First-principles data

[DFT-PBEsol] Hg5S4Se (I-4m2): volume per atom = 26.1 A^3/atom
[MACE-MPA-0+D3(BJ) (machine-learned potential)] SnSiO4 (C2), -2.4% equibiaxial strain in (010): volume per atom = 17.2 A^3/atom
[MACE-MPA-0 (machine-learned potential)] SnGe2Se3 (P4/mmm): volume per atom = 24.3 A^3/atom
[PET-OMat-S (machine-learned potential)] Nb2CN (R-3m), -1.5% equibiaxial strain in (10-10): volume per atom = 11.1 A^3/atom
[SevenNet-0 (machine-learned potential)] Sn2HfTiO6 (Pmm2): volume per atom = 14.0 A^3/atom
[DFT-r2SCAN] SrZrO3 (Pm-3m), at 20 GPa: volume per atom = 13.0 A^3/atom [experiment: SrZrO3 (Pnma) at ambient pressure: volume = 13.79 Å³/atom (diffraction)]
[PET-MAD-S 1.6 (machine-learned potential)] Hg6SSe5 (P3m1): volume per atom = 29.2 A^3/atom
[DFT-PBEsol] Ca3In (Fm-3m): volume per atom = 31.2 A^3/atom
[MACE-MPA-0 (machine-learned potential)] CuAu-ordered GaAlAs2 (P-4m2), ε_[100] = -1.5%, uniaxial: volume per atom = 23.4 A^3/atom
[PBE+D3(BJ)] AlBAs2 (P-3m1): volume per atom = 17.4 A^3/atom
[LAK] Sn2GeSiO8 (C2/m): volume per atom = 10.4 A^3/atom
[MACE-MPA-0 (machine-learned potential)] Fe2CoPt (Amm2), ε_[001] = +1.5%, uniaxial: volume per atom = 13.0 A^3/atom
[DFT (LDA)] AuGaTe2 (P3m1): volume per atom = 29.5 A^3/atom
[PET-OMat-S (machine-learned potential)] HfZrMo4N6 (C2/m): volume per atom = 10.9 A^3/atom
[PBE+U] Sr3BVO7 (P63mc): volume per atom = 15.4 A^3/atom
[PBE+D3(BJ)] BiSb3S2Te4 (Cm), ε_[100] = +0.8%, uniaxial: volume per atom = 29.3 A^3/atom
[MACE-MPA-0 (machine-learned potential)] GaAl3As4 (R3m): volume per atom = 23.4 A^3/atom
[DFT-PBEsol] MnRu2Al (I4/mmm), -1% equibiaxial strain in (001): volume per atom = 12.7 A^3/atom
[optB88-vdW] Ni2Zn2SbAs (P4mm), -0.5% uniaxial strain along [001]: volume per atom = 15.3 A^3/atom
[MACE-MPA-0 (machine-learned potential)] MnCoCuPb (F-43m): volume per atom = 15.2 A^3/atom
[DFT-PBEsol] V3Pb (P63/mmc): volume per atom = 15.7 A^3/atom [experiment: V3Pb (Pm-3n): volume = 15.04 Å³/atom (diffraction)]
[r²SCAN+rVV10] W2Mo2Te5SSe2 (Cm), +1.2% equibiaxial strain in (100): volume per atom = 23.9 A^3/atom
[WC] HfMoN2 (P-6), +2% uniaxial strain along [0001]: volume per atom = 11.7 A^3/atom
[MACE-MPA-0 (machine-learned potential)] Hf2ZrC3 (P21/m): volume per atom = 12.8 A^3/atom
[MACE-MPA-0 (machine-learned potential)] PbBiFeTiO6 (Imm2), -0.5% equibiaxial strain in (100): volume per atom = 14.2 A^3/atom
[DFT (LDA)] hcp Re (P63/mmc), -0.75% equibiaxial strain in (0001): volume per atom = 14.1 A^3/atom [experiment: unstrained Re (P63/mmc): volume = 14.71 Å³/atom (diffraction)]
[DFT-PBEsol] BiFeS3 (R3m): volume per atom = 19.8 A^3/atom
[DFT (LDA)] K2TeBr6 (Fm-3m), under 2 GPa: volume per atom = 28.5 A^3/atom [experiment: K2TeBr6 (Fm-3m) at ambient pressure: volume = 34.47 Å³/atom (diffraction)]
[DFT-r2SCAN] body-centered cubic La: volume per atom = 38.4 A^3/atom [experiment: La (Fm-3m): volume = 37.30 Å³/atom (diffraction)]
[DFT-PBE] double perovskite Cs2AgInBr6 (Fm-3m), under 1.5 GPa: volume per atom = 33.6 A^3/atom
[MACE-MPA-0 (machine-learned potential)] Nb3WO8 (P2/m): volume per atom = 12.4 A^3/atom
[PBE+D3(BJ)] MoSSe (P-3m1): volume per atom = 18.4 A^3/atom